Crystal, Space group, Case, Functional, Remark, Result, expt.
Y3Zr, Pm-3m, -, rev-vdW-DF2, -, formation energy 0.10 eV/atom, -
ZnY2O4, Cmcm, -, GGA-PBEsol, -, mean atomic volume 13.0 Å³/atom, -
Y2Ga2AlBAs6, C2, -, B3PW91, doubtful: it includes the strain energy of another functional's geometry, formation energy referenced to the C2221 phases of YGaAlAs3 and YGaBAs3 -5.723 meV per atom, -
In4Sb2S3, P-3m1, -, rVV10, -, softest optical mode frequency at q = 0 (negative if unstable) 19.61 cm⁻¹, -
KTaF6, Fm-3m, -, SCAN, -, mean atomic volume 23.1 Å³/atom, -
orthorhombic ordered Mg0.5Cd0.5B2, #47, -, HSE, -, mean density of states in a window of roughly ±0.4 eV centred on EF 0.162 states/eV per atom; formation energy referenced to the P6/mmm phases of MgB2 and CdB2 8.029 meV per atom, -
CaSnN2, I-42d, -, GGA-PBEsol, -, mean atomic volume 15.5 Å³/atom, -
monoclinic RhAlLi2O4, #10, -, HSE, -, mean atomic volume 8.7 Å³/atom, -
rhombohedral NbLuMg2O6, #146, -, SevenNet-0 (machine-learned potential), -, mean atomic volume 11.8 Å³/atom, -
orthorhombic Al2PNbO8, #65, -, HSE, -, computed Eg 2.59 eV, -
tetragonal InGa2Rh, #119, -, r²SCAN, -, mean atomic volume 16.5 Å³/atom, -
cubic PbTi3B, #221, -, PET-OMat-S (machine-learned potential), -, softest optical mode frequency at q = 0 (negative if unstable) 134.5 cm⁻¹, -
tetragonal Mg2GeO4, #121, -, r²SCAN, -, formation energy -2.45 eV/atom, -
orthorhombic SnInF5, #71, -0.75% biaxial strain parallel to (001), GGA-PBEsol, -, static dielectric constant ε0 10.6, -
tetragonal Pt5Ag, #123, -, GGA-PBEsol, -, mean atomic volume 15.3 Å³/atom, -
Cs2SiF6, Fm-3m, -, PET-OMAD-S (machine-learned potential), -, mean atomic volume 19.2 Å³/atom, volume = 19.52 Å³/atom (diffraction)
tetragonal ordered Al0.5In0.5O, #107, [110] axis strained uniaxially by +1%, r2SCAN+D4, -, E_strained − E_unstrained 1.202 meV per atom; stress along the uniaxial loading direction (positive for tension) 2.678 GPa, -
triclinic Ga2IClBr4, #1, -, rev-vdW-DF2, -, electron effective mass 0.94 m_0, -
trigonal Nb2TiBaO8, #164, -, GGA-PBEsol, -, computed minimum direct energy gap 2.978 eV, -
Bi2GeTe4, C2/m, -, GGA-PBEsol, -, crystal density 7.245 g/cm³; mean nearest-neighbour distance 2.999 Å; a-axis lattice constant 15.88 Å; b-axis lattice constant 4.284 Å; lattice parameter c 7.553 Å; lattice angle β of the conventional cell 116.7 deg, "Bi2GeTe4 (trigonal, R-3m): density = 7.512 g/cm³ (X-ray density)"
Cu2AlGa3O8, R-3m, -, PBEsol+DMFT, -, maximum long-time d-shell magnetic moment in the paramagnetic phase 0.952 Bohr magnetons; maximum equal-time d-shell moment 0.979 Bohr magnetons, -
monoclinic Sn3S2BrCl, #8, -, r2SCAN-L, -, electron effective mass 0.30 m_0, -
monoclinic PtSnHfSe6, #8, fixed TiSnPtSe6 cell, GW (G₀W₀@HSE06), -, computed Eg 1.54 eV, -
tetragonal Sc2S, #129, -, LDA, -, mean density of states in a window of roughly ±0.2 eV centred on EF 0.871 states/eV per atom, -